Simulation summary

Q: What does r2SCAN+U+rVV10 give for CrOF (Cmcm)?
A: The net moment is 1.00 μB/atom.

Task: estimate the r2SCAN+U result for SrCaMnO4 (I4mm).
Answer: net moment 0.00 μB/atom

Q: What does r2SCAN+rVV10 give for ZrI2Br (Cmcm)?
A: The net moment is 0.00 μB/atom.

Task: estimate the r2SCAN+U result for WLuBa2O6 (R-3m).
Answer: net moment 0.00 μB/atom

Task: estimate the r²SCAN result for Rb2Gd4Cu4S9 (C2/m).
Answer: net moment 0.00 μB/atom

Q: What does r²SCAN give for PuBa3Sb2O9 (P-3m1)?
A: The net moment is 0.00 μB/atom.

Q: What does r2SCAN+rVV10 give for Ag3NpI8 (R-3m)?
A: The net moment is 0.17 μB/atom.

Task: estimate the r²SCAN result for Zn3Co2Hf2 (C2/m).
Answer: net moment 0.00 μB/atom

Q: What does r²SCAN give for Ga8Mn4Ca (I4/mmm)?
A: The net moment is 0.00 μB/atom.

Q: What does r2SCAN+U give for VAlAc2O6 (C2/m)?
A: The net moment is 0.00 μB/atom.

Q: What does r2SCAN+U+rVV10 give for CaMnCl4 (P2/m)?
A: The net moment is 0.00 μB/atom.

Q: What does r2SCAN+U give for Ti2NpBa3O9 (P-3m1)?
A: The net moment is 0.00 μB/atom.

Q: What does r²SCAN give for Sc2ZrRh (P4/mmm)?
A: The net moment is 0.00 μB/atom.

Q: What does r2SCAN+U give for RbCrS2O8 (P-3)?
A: The net moment is 0.25 μB/atom.
When it is measured, the saturation moment per atom is 0.25 μB (powder, 1.8 K, magnetisation against field).

Q: What does r²SCAN give for PdNi3Se6 (R3)?
A: The net moment is 0.00 μB/atom.

Q: What does r2SCAN+U give for Fr2CrCl5·4H2O (C2/c)?
A: The net moment is 0.15 μB/atom.

Q: What does r²SCAN give for MnCuSb2 (P-3m1)?
A: The net moment is 0.00 μB/atom.

Q: What does r2SCAN+rVV10 give for Mn3Fr2S4 (Ibam)?
A: The net moment is 0.00 μB/atom.

Task: estimate the r2SCAN+rVV10 result for In2USe3 (C2/m).
Answer: net moment 0.34 μB/atom

Q: What does r2SCAN+U+rVV10 give for FeLiKCl4 (P21)?
A: The net moment is 0.00 μB/atom.

Q: What does r²SCAN give for In2Ni9Sb (P4/mmm)?
A: The net moment is 0.00 μB/atom.

Task: estimate the r²SCAN result for AlCu2YSr2O7 (Ima2).
Answer: net moment 0.00 μB/atom

Q: What does r²SCAN give for V3W3Cr2 (Immm)?
A: The net moment is 0.00 μB/atom.

Q: What does r²SCAN give for BiFe2O (I41/amd)?
A: The net moment is 0.00 μB/atom.

Q: What does r²SCAN give for Pd5CoTi6 (C2/m)?
A: The net moment is 0.00 μB/atom.

Task: estimate the r²SCAN result for Pd4Mg9La11 (Cmmm).
Answer: net moment 0.00 μB/atom

Task: estimate the r2SCAN+U result for SnV5(PO4)6 (P1).
Answer: net moment 0.08 μB/atom

Q: What does r2SCAN+rVV10 give for Tl2PbPuBr8 (P2/m)?
A: The net moment is 0.00 μB/atom.

Q: What does r2SCAN+rVV10 give for PuAgCl6 (R-3)?
A: The net moment is 0.38 μB/atom.

Task: estimate the r2SCAN+rVV10 result for C10H12Cu2N10O2 (P21/c).
Answer: net moment 0.00 μB/atom

Task: estimate the r²SCAN result for Mn2ZrP2 (I4/mmm).
Answer: net moment 0.00 μB/atom

Task: estimate the r2SCAN+U result for Cr3B7O13I boracite.
Answer: net moment 0.00 μB/atom